We ran DFT-PBEsol on Nb4Mn6ZnGa [P-3m1] and found that its bulk modulus is 225 GPa. We ran r2SCAN+rVV10 on BrF₅ [P2₁/c] and found that its bulk modulus is 14 GPa. We ran r2SCAN+rVV10 on Ni₄Co₃V₉B₁₈N₁₈Cl₃₂ [P3m1] and found that its bulk modulus is 55 GPa. When ordered GeTe₀.₂₅Se₀.₇₅ [R3m] is calculated with r2SCAN+rVV10, the bulk modulus is 37 GPa. In experiments on GeTe0.25Se0.75 (alloy, P63mc), the bulk modulus is 20 GPa (synchrotron powder XRD in a diamond anvil cell). We ran DFT-r2SCAN on tetragonal Heusler Rh₂FeSb and found that its bulk modulus is 197 GPa. We ran DFT-r2SCAN on MgFe4Al2Si [P4/mmm] and found that its bulk modulus is 128 GPa. We ran DFT-r2SCAN on Re3OsN [P-6m2] and found that its bulk modulus is 419 GPa. We ran r2SCAN+U on black dioptase (CuSiO₃) [R3̄] and found that its bulk modulus is 89 GPa. When LiSc₂O₃ (lithium scandium oxide) [Immm] is calculated with DFT-r2SCAN, the bulk modulus is 160 GPa. We ran DFT-r2SCAN on Ba4Ni2O7 [C2/m] and found that its bulk modulus is 96 GPa. When Al₂Si₂O₇ [C2/m] is calculated with DFT-r2SCAN, the bulk modulus is 195 GPa. We ran r2SCAN+rVV10 on NaCdInSb₂ (sodium cadmium indium antimonide) [P2/m] and found that its bulk modulus is 30 GPa. We ran DFT-r2SCAN on Sc₃Ti₅N₈ (scandium titanium nitride) [R3̄m] and found that its bulk modulus is 264 GPa. When Th₃Os₂Ga₂ intermetallic [Immm] is calculated with DFT-r2SCAN, the bulk modulus is 117 GPa. When CrTc₂O₂F₇ [C2/c] is calculated with r2SCAN+U, the bulk modulus is 38 GPa. When Fe2ZrO4 [I-4] is calculated with DFT-r2SCAN, the bulk modulus is 195 GPa. We ran DFT-r2SCAN on YIrS₃ (yttrium iridium sulfide) [Pnma] and found that its bulk modulus is 112 GPa. When Ti₃PbN (titanium lead nitride) [Pm3̄m] is calculated with DFT-r2SCAN, the bulk modulus is 140 GPa. When Sr₃(AsO₄)₂ [R3̄m] is calculated with DFT-r2SCAN, the bulk modulus is 92 GPa. We ran DFT-r2SCAN on LuIrBe4 [F-43m] and found that its bulk modulus is 157 GPa. When ScSBr [Pmmn] is calculated with r2SCAN+rVV10, the bulk modulus is 29 GPa. We ran DFT-r2SCAN on Si₂B₁₁P [Cmc2₁] and found that its bulk modulus is 160 GPa. We ran DFT-r2SCAN on NaLiTi₂H₂F₁₂ [P1] and found that its bulk modulus is 15 GPa. When WTeO₆ [Imma] is calculated with DFT-r2SCAN, the bulk modulus is 134 GPa. We ran DFT-r2SCAN on Hf2W3Tc2Zn [P4/mmm] and found that its bulk modulus is 217 GPa. We ran r2SCAN+U on CsNiO₂ (cesium nickel oxide) [Cmce] and found that its bulk modulus is 41 GPa. We ran r2SCAN+U on Cr₂Mo₄O₉ (chromium molybdenum oxide) [P3̄] and found that its bulk modulus is 206 GPa. When Nb₂Fe intermetallic [Pmmm] is calculated with DFT-r2SCAN, the bulk modulus is 168 GPa. When MgV₃N₄ (magnesium vanadium nitride) [P6₃/mmc] is calculated with DFT-r2SCAN, the bulk modulus is 291 GPa. We ran DFT-r2SCAN on Li₇SbTe₂ [Imm2] and found that its bulk modulus is 28 GPa. When LiNi₃O₄ (lithium nickel oxide) [I4₁] is calculated with r2SCAN+U, the bulk modulus is 170 GPa. We ran DFT-r2SCAN on Ni₂Pd₂Pt intermetallic [R3̄m] and found that its bulk modulus is 196 GPa.